Calculated properties

Formula  Space group  System  measured  Functional  Remark  Result
SnGeTi₂O₈  #47  +1.6% uniaxial strain along [001]  -  DFT (PBEsol)  -  CBM effective mass 0.51 m0
Al₃AsSb₂  #44  -  -  DFT (PBE)  -  lowest optical phonon frequency at Γ (imaginary shown as negative) 67.24 cm^-1
CuPt-ordered Ga₂AsSb  -  -3% uniaxial strain along [1-100]  -  DFT (PBE)  -  volume 26 Å3/atom
ReWSeTe₃  #6  -  -  PET-OMAD-S (machine-learned potential)  doubtful: it includes the strain energy of another functional's geometry  formation energy from the elements -0.1 eV/atom
NiPdGe₂  #26  -0.75% uniaxial strain along [010]  -  DFT (PBEsol)  -  theoretical VBM–CBM gap 0.0 eV
GaInN₂  #156  +2.4% biaxial strain in the (0001) plane, other dimensions held  -  DFT (PBEsol)  -  avg. NN distance rNN 2.035 Å; distance from gallium to the closest atom in its first coordination shell 1.944 Å; longest Ga–neighbour distance in the first coordination sphere 2.066 Å
Si₄CGe₃  #38  -  -  PBE+D3(BJ)  doubtful  DOS within ~0.2 eV of EF 0.109 states/eV per atom
Al₂PSb  #160  -3% uniaxial strain along [0001]  -  PET-MAD-S 1.6+D3(BJ) (machine-learned potential)  -  volume 24 Å3/atom
GaBPAs  #160  -  -  PET-MAD-S 1.6 (machine-learned potential)  -  volume 17 Å3/atom
Zr₃Se₄Te₂  -  2D sheet  -  RPBE+SOC  -  DOS within ~0.2 eV of EF 0.201 states/eV per atom
TaSbO5  Pmc21  -  -  DFT (LDA)  -  theoretical smallest direct gap 2.024 eV
Pt₄GeV  #187  +1.2% biaxial strain in the (0001) plane  -  DFT (r2SCAN)  -  volume 15 Å3/atom
TiW₃ZrC₅  #160  -  -  DFT (PBEsol)  -  volume 11 Å3/atom
TaNb4N5  R-3m  at 12 GPa  -  DFT (PBE)  -  volume 10 Å3/atom
Heusler MnRu2Si  Fm-3m  +3% biaxial strain in the (001) plane  -  DFT (PBEsol)  -  ρ 9.161 g cm⁻³; avg. NN distance rNN 2.562 Å; distance from silicon to the closest atom in its first coordination shell 2.562 Å; longest Si–neighbour distance in the first coordination sphere 2.562 Å; lattice strain Δd/d0 of the (001) planes -2.507 %
cubic Laves phase Ir₂Sr  -  -1% biaxial strain in the (001) plane  unstrained Ir2Sr (Fd-3m): band gap = 0 eV (a metal, no gap)  DFT (PBEsol)  -  theoretical VBM–CBM gap 0.0 eV
L10 PtFe  #123  +0.8% biaxial strain in the (001) plane  -  DFT (PBE)  -  lowest optical phonon frequency at Γ (imaginary shown as negative) 155.9 cm^-1
VTaN₂  #187  -  -  DFT (PBEsol)  -  ρ 11.24 g cm⁻³; avg. NN distance rNN 2.114 Å; unit-cell parameter a 2.840 Å; c 5.495 Å; mean distance between the vanadium site and the 6 closest atoms 2.088 Å
In₂PBi  #160  -  -  PBE+D3(BJ)  -  DOS within ~0.2 eV of EF 0.153 states/eV per atom; average band velocity magnitude at EF 3.805 10⁵ m/s
AlLuO₃  #8  -  -  RPBE  doubtful: it includes the strain energy of another functional's geometry  formation energy from the elements -2.8 eV/atom
rocksalt CdSe  -  -  CdSe (P63mc): shear modulus = 15.29 GPa (polycrystal, 295 K, from pulse-echo speeds of sound), Young's modulus = 50 GPa  MACE-MPA-0 (machine-learned potential)  -  Voigt–Reuss–Hill shear modulus 26.28 GPa; modulus of elasticity (Hill average) 68.32 GPa; ΔE relative to the WZ phase 151.2 meV atom⁻¹
AlInN₂  #187  -  -  SCAN  -  volume 13 Å3/atom
GaPd₂Sb  #31  -  -  vdW-DF-cx  doubtful: it includes the strain energy of another functional's geometry  formation energy from the elements -0.4 eV/atom
TiSi₂O₆  #5  +1% biaxial strain in the (100) plane  -  DFT (PBEsol)  doubtful  CBM effective mass 5.06 m0
wurtzite AlN  #186  +2% uniaxial strain along [0001]  AlN (F-43m): highest zone-centre phonon = 646 cm⁻¹ (film, infrared spectroscopic ellipsometry)  BLYP  without LO-TO splitting  highest Γ-point phonon frequency 692 cm^-1
HfSi2O6  C222  -  -  DFT (PBEsol)  -  volume 17 Å3/atom
Ta₂LaYO₈  #5  -  -  MACE-MPA-0 (machine-learned potential)  without LO-TO splitting  highest Γ-point phonon frequency 774 cm^-1
1T-TaS2  P-3m1  -1% uniaxial strain along [1-100]  unstrained TaS2 (2H, P63/mmc): highest zone-centre phonon = 404 cm⁻¹ (single crystal, 300 K, Raman spectroscopy)  DFT (LDA)  without LO-TO splitting  highest Γ-point phonon frequency 385 cm^-1
CoRu₂Mo  #187  -  -  MACE-MPA-0 (machine-learned potential)  -  Voigt–Reuss–Hill shear modulus 106.2 GPa; modulus of elasticity (Hill average) 283.6 GPa; elastic stiffness constant C11 427.5 GPa; elastic stiffness constant C12 216.1 GPa; elastic stiffness constant C13 199.5 GPa; elastic stiffness constant C33 495.2 GPa
Ni₂Dy₂Si  #43  -  -  DFT (PBE)  -  volume 18 Å3/atom
ReMoSe₄  #187  -  -  DFT (LDA)  -  volume 19 Å3/atom
Ba2LaTaO6  C2/m  +2% biaxial strain in the (001) plane, other dimensions held  -  HSE06@PBE  -  theoretical VBM–CBM gap 5.3 eV